Q: What does DFT-LDA give for Bi3AsO7 (P-1, No. 2) (+1% equibiaxial strain in (001), other strain components zero)?
A: The electron effective mass is 0.87 m_e.

Q: What does SCAN give for PdSe2 (Pa-3) (-1% uniaxial strain along [111])?
A: The density of states within about 0.4 eV of the Fermi level is 0.533 states/eV per atom.

Task: estimate the LAK result for ordered KTa0.5Nb0.5O3 (Fm-3m, No. 225).
Answer: theoretical smallest direct gap 2.346 eV

Q: What does revPBE give for paraelectric TaLiO3?
A: The formation energy is -2.64 eV/atom.
Experimentally, TaLiO3 (rhombohedral, R3c) has a formation enthalpy of -1416 kJ/mol (powder, 298 K, oxide melt solution calorimetry with thermochemical cycle).

Q: What does PET-MAD-S 1.6 (machine-learned potential) give for CuHV2O6 (R3, No. 146)?
A: The volume is 9.2 Å³/atom.

Task: estimate the PBE+U result for Ir2GdP2 (P3221, No. 154).
Answer: largest spin moment on one atom 6.920 μB

Task: estimate the revTPSS result for LaHfNO2 (Pmma) (at 3 GPa).
Answer: electron effective mass 0.49 m_e

Q: What does PBE+rVV10L give for Te2MoO9 (Cmmm, No. 65) (remark: doubtful: the gap is so narrow that the bands may be crossed or inverted)?
A: The theoretical band gap is 0.08 eV.

Q: What does DFT-LDA give for AlIn3O6 (R3) (on the lattice of ScIn3O6)?
A: The mean distance to the nearest neighbour is 2.034 Å and the mean distance from the Al site to its 6 nearest neighbours is 1.988 Å.

Q: What does DFT (PBE) give for Nb2TaSrC6 (Cm, No. 8) (-2.4% biaxial strain parallel to (010))?
A: The volume is 12.4 Å³/atom.

Q: What does rev-vdW-DF2 give for Cu3GeO4 (Cm)?
A: The formation energy is -0.71 eV/atom.

Task: estimate the DFT (r2SCAN) result for NiMn2SSe2 (P3m1, No. 156) (remark: doubtful).
Answer: magnetic moment 1.33 μB/atom